DFT results

| Formula | Symmetry | Case | Theory | Remark | Result | measured |
|---|---|---|---|---|---|---|
| Sb$_{3}$Se$_{4}$ | R$\bar{3}$m | uniaxial strain ∥ [11$\bar{2}$0]: -3.6%, transverse dimensions constant | vdW-DF | - | density of states within about 0.2 eV of the Fermi level 0.469 states/eV per atom; energy relative to the unstrained cell 5.261 meV/atom; uniaxial stress, positive in tension -1.677 GPa | - |
| sulfur (S) | P4$_{2}$/mnm | - | r²SCAN+D3(BJ) | - | density of states within about 0.2 eV of the Fermi level 0.595 states/eV per atom; mean Fermi velocity 4.582 10⁵ m/s | - |
| NbMoWSSe$_{5}$ | Cm | (001) biaxial strain, ε$_{∥}$ = +3.6%, ε$_{⊥}$ = 0 | rev-vdW-DF2 | - | density of states within about 0.2 eV of the Fermi level 0.352 states/eV per atom; energy relative to the unstrained cell 32.12 meV/atom; mean in-plane stress, positive in tension 6.739 GPa | - |
| SrLaPt$_{2}$P$_{2}$ | P$\bar{3}$m1 | -1% biaxial strain parallel to (0001) | DFT (PBEsol) | - | density of states within about 0.2 eV of the Fermi level 0.252 states/eV per atom; energy relative to the unstrained cell 3.897 meV/atom; mean in-plane stress, positive in tension -2.808 GPa | - |
| dicobalt boride (Co$_{2}$B) | I4/mcm | uniaxial strain ∥ [110]: +1%, transverse dimensions constant | optB86b-vdW | - | density of states within about 0.2 eV of the Fermi level 1.086 states/eV per atom; spin polarisation near the Fermi level -49.64 %; largest spin moment on one atom 0.907 μB | unstrained Co2B (tetragonal I4/mcm): ordered moment = 0.76 μB (for Co, magnetization) |
| CuZnAs | P6$_{3}$mc | -4.5% biaxial strain parallel to (11$\bar{2}$0) | r2SCAN meta-GGA | - | density of states within about 0.2 eV of the Fermi level 0.054 states/eV per atom; energy relative to the unstrained cell 35.20 meV/atom; mean in-plane stress, positive in tension -7.525 GPa | - |
| La2NiO4 | I4/mmm | - | DFT (PBEsol) | not the ground state | density of states within about 0.2 eV of the Fermi level 0.270 states/eV per atom; spin polarisation near the Fermi level -60.50 %; largest spin moment on one atom 0.324 μB | La2NiO4 (phase not stated): ordered moment = 1.68 μB (for Ni, neutron diffraction) |
| Pb3Se4 | C2/m | - | TASK | - | density of states within about 0.2 eV of the Fermi level 0.501 states/eV per atom | - |
| orthorhombic cobalt platinum nickel silicide (CoPtNiSi3) | Pmm2, orthorhombic | ε_[100] = -3.6%, uniaxial | r2SCAN meta-GGA | - | density of states within about 0.2 eV of the Fermi level 0.517 states/eV per atom; energy relative to the unstrained cell 1.401 meV/atom; uniaxial stress, positive in tension -0.395 GPa | - |
| Fe2PdMn6 | C2/m | +1.6% biaxial strain in the (001) plane | DFT (PBEsol) | not the ground state; doubtful | density of states within about 0.2 eV of the Fermi level 1.228 states/eV per atom; spin polarisation near the Fermi level 3.83 %; largest spin moment on one atom 2.105 μB; energy relative to the unstrained cell 6.608 meV/atom; mean in-plane stress, positive in tension 5.764 GPa | - |
| CaPtGe$_{2}$ | R$\bar{3}$m | - | DFT-LDA | - | density of states within about 0.2 eV of the Fermi level 0.311 states/eV per atom; mean Fermi velocity 7.316 10⁵ m/s | - |
| LiGa$_{3}$ | Cmmm | same cell size and shape as ZnGa$_{3}$ | r2SCAN meta-GGA | - | density of states within about 0.2 eV of the Fermi level 0.317 states/eV per atom; mean Fermi velocity 12.29 10⁵ m/s | - |
| LiTiSe2 | R-3m | on the lattice of LiCrSe2 | r2SCAN meta-GGA | - | density of states within about 0.2 eV of the Fermi level 0.338 states/eV per atom; mean Fermi velocity 2.244 10⁵ m/s; spin polarisation near the Fermi level 92.39 %; largest spin moment on one atom 0.874 μB | - |
| Pd$_{6}$Se | R$\bar{3}$m | - | DFT (PBEsol) | - | density of states within about 0.2 eV of the Fermi level 0.776 states/eV per atom; elastic constant C11 262.6 GPa; elastic constant C12 169.3 GPa; elastic constant C13 117.8 GPa; elastic constant C33 307.8 GPa; elastic constant C44 26.09 GPa | - |
| Nb$_{3}$MoSi$_{2}$ | Fmm2 | - | TM | - | density of states within about 0.2 eV of the Fermi level 0.852 states/eV per atom | - |
| Cd$_{3}$SnSSe$_{3}$ | Cm | - | DFT-LDA | - | density of states within about 0.2 eV of the Fermi level 0.101 states/eV per atom | - |
| Ca2MgZnN | P4/mmm | - | r2SCAN meta-GGA | - | density of states within about 0.2 eV of the Fermi level 0.537 states/eV per atom; shear modulus (Hill average) 39.24 GPa; Young's modulus (Hill average) 95.83 GPa; elastic constant C11 104.5 GPa; elastic constant C12 25.47 GPa; elastic constant C13 35.03 GPa | - |
| L21-TiNi$_{2}$Al | - | - | DFT (PBEsol) | - | density of states within about 0.2 eV of the Fermi level 0.853 states/eV per atom; mean Fermi velocity 3.068 10⁵ m/s | - |
| LaYMn4Si4 | Cmmm | - | optB88-vdW | - | density of states within about 0.2 eV of the Fermi level 0.637 states/eV per atom; spin polarisation near the Fermi level -16.34 %; largest spin moment on one atom 1.901 μB | - |
| Cu3Al | Pmmn | - | DFT (PBEsol) | - | density of states within about 0.2 eV of the Fermi level 0.316 states/eV per atom | - |
| Ca8Pt | Fm-3m | - | SG4 | doubtful | density of states within about 0.2 eV of the Fermi level 0.957 states/eV per atom | - |
| Fe$_{2}$Pt$_{5}$Ni$_{3}$ | C2/m | uniaxial strain ε = -2% along [010] | DFT (PBEsol) | - | density of states within about 0.2 eV of the Fermi level 1.018 states/eV per atom; spin polarisation near the Fermi level -33.67 %; largest spin moment on one atom 2.934 μB; energy relative to the unstrained cell 2.187 meV/atom; uniaxial stress, positive in tension -2.606 GPa | - |
| Y$_{2}$SiGe | Amm2 | - | HSE12 | - | density of states within about 0.2 eV of the Fermi level 0.342 states/eV per atom; mean Fermi velocity 6.754 10⁵ m/s | - |
| Y$_{2}$AsSb | P4/mmm | - | sX-LDA | - | density of states within about 0.2 eV of the Fermi level 0.082 states/eV per atom | - |